Calculated properties

| Compound | Space group | Case | observed | Method | Remark | Result |
|---|---|---|---|---|---|---|
| HfZrGe2S8 | P422 | - | - | GGA-PBEsol | - | density 4.982 g/cm³; mean distance to the nearest neighbour 2.339 Å; lattice constant a 6.326 Å; lattice constant c 5.593 Å; mean distance from the Ge site to its 4 nearest neighbours 2.278 Å |
| BiSbS3 | - | 2D sheet | - | HSE | - | ionization potential 6.38 eV |
| Ru-Rh-Al compound RuRhAl2 | P4/mmm | +1% [110] uniaxial strain | - | GGA-PBE | - | lowest optical phonon at the zone centre (negative if imaginary) 131.8 cm⁻¹ |
| Ni-Ru compound NiRu | P4/mmm | in the unit cell of NiFe | - | r²SCAN | - | density of states within about 0.2 eV of the Fermi level 1.077 states/eV per atom; mean Fermi velocity 4.520 10⁵ m/s; shear modulus (Hill average) 162.6 GPa; Young's modulus (Hill average) 430.0 GPa; elastic constant C11 582.3 GPa; elastic constant C12 306.6 GPa |
| tungsten vanadium selenide (WVSe4) | Cmmm | - | - | HSE | - | net moment 0.31 μB per atom |
| Cd4HgZnS6 | Cm | at 2 GPa | - | HSE06@PBE | - | calculated smallest direct gap 1.756 eV |
| YSc2InN4 | Pmm2 | - | - | AM05 | - | hole mass (harmonic mean over directions) 0.356 m_e |
| Al2Ge4O11 | P-1 | +1% uniaxial strain along [010] | - | r²SCAN+D3(BJ) | - | volume 13.5 Å³ per atom |
| W | Im-3m | - | C44 152 GPa (cubic, single crystal), Poisson's ratio 0.28201 (298 K), longitudinal speed of sound 5320 m/s (bcc), transverse speed of sound 2.9 km/s, Debye temperature 310 K (bcc, mean value) | r²SCAN | - | elastic constant C44 147.3 GPa; Poisson's ratio (Hill average) 0.293; longitudinal speed of sound in a polycrystal 5.293 km/s; transverse speed of sound in a polycrystal 2.861 km/s; elastic Debye temperature 379.6 K |
| Na2PtO2 | Immm | -1.2% biaxial strain in the (001) plane | - | HSE06@PBE | - | calculated smallest direct gap 3.316 eV |
| indium aluminum arsenide (In4AlAs5) | I-4m2 | -0.8% [100] uniaxial strain | - | GGA-PBEsol | - | calculated band gap 0.00 eV |
| potassium rubidium bismuth fluoride (K2RbBiF6) | Fm-3m | - | - | r²SCAN | - | density 3.535 g/cm³; mean distance to the nearest neighbour 2.520 Å; lattice constant a 9.706 Å; mean distance from the F site to its 2 nearest neighbours 2.426 Å |
| Ge2SSe | Pmn21 | - | - | GGA-PBE | - | hole mass (harmonic mean over directions) 0.307 m_e |
| manganese zinc oxide (MnZnO2) | I41/amd | - | - | r²SCAN+rVV10 | - | density of states within about 0.2 eV of the Fermi level 0.041 states/eV per atom; spin polarisation near the Fermi level 83.50 %; largest spin moment on one atom 4.531 μB |
| CdI2-type MgI2 | - | +1.2% (0001) biaxial strain | - | PBE+D3(BJ) | - | strain normal to the (0001) plane -0.683 % |
| InGaS2 | - | sheet | - | GGA-PBEsol | without LO-TO splitting | top optical phonon 334 cm⁻¹ |
| h-BN | - | -1% [1-100] uniaxial strain | - | rev-vdW-DF2 | - | energy relative to the unstrained cell 2.442 meV/atom; uniaxial stress, positive in tension -8.528 GPa |
| scandium yttrium aluminum nitride (Sc2Y3AlN6) | P2/m | - | - | GGA-PBE | - | volume 12.7 Å³ per atom |
| magnesium cadmium telluride (MgCdTe2) | P-4m2 | - | - | GGA-PBE | - | lowest optical phonon at the zone centre (negative if imaginary) 44.28 cm⁻¹; mean electronic relative permittivity 6.887; long-wavelength refractive index (mean over directions) 2.624 |
| HgMg2SeTe2 | I-4m2 | - | - | GGA-PBEsol | without LO-TO splitting | top optical phonon 272 cm⁻¹ |
| SrLi4Se2I2 | P4/mmm | - | - | GGA-PBE | - | mean electron mass 0.56 electron masses |
| scandium vanadium arsenide (ScV3As5) | P-62m | under 4 GPa pressure | - | MACE-MPA-0 (machine-learned potential) | doubtful: it relaxed to a cell whose proportions differ from the given one's by over 8% | volume 23.2 Å³ per atom |
| ruthenium cobalt nickel silicide (RuCoNi2Si8) | P4mm | -1.5% (100) biaxial strain | - | GGA-PBEsol | - | density of states within about 0.4 eV of the Fermi level 0.282 states/eV per atom; energy relative to the unstrained cell 5.931 meV/atom; mean in-plane stress, positive in tension -4.688 GPa |
| lanthanum nickel zinc antimonide (La2NiZnSb4) | P-4m2 | - | - | revTPSS | doubtful: it includes the strain energy of another functional's geometry | energy of formation -0.78 eV per atom |
| MoSi2-type CuHf2 | - | -0.8% (001) biaxial strain | unstrained CuHf2 (I4/mmm): volume 18.64 Å³/atom (diffraction) | r²SCAN | - | volume 18.4 Å³ per atom |
| TlAuAsCl | P3m1 | under 1 GPa pressure | - | rev-vdW-DF2 | - | volume 29.8 Å³ per atom |
| cadmium titanium tin oxide (Cd2TiSnO6) | R3 | +1% (0001) biaxial strain | - | PET-OMAD-S (machine-learned potential) | - | volume 12.5 Å³ per atom |
| W4S5Se3 | Pm | Pm order with 40% unlike pairs | - | GGA-PBEsol | doubtful: it includes the strain energy of another functional's geometry | energy of formation -0.78 eV per atom |
| Cu2ZnSnS3Se | P1 | P1 order with 42% unlike pairs | - | GGA-PBEsol | - | energy of formation -0.45 eV per atom |
| Mn2TmGeC | Cmcm | - | - | GGA-PBE | - | lattice constant a 3.684 Å; lattice constant b 10.69 Å; lattice constant c 7.116 Å |
| AuSbS2 | P3m1 | - | - | GGA-PBEsol | - | lattice constant a 4.458 Å; lattice constant c 5.853 Å; density 6.312 g/cm³; mean distance to the nearest neighbour 2.434 Å |
| Ge3Hf3N8 | Imm2 | - | - | HSE06@PBE | - | calculated smallest direct gap 2.028 eV |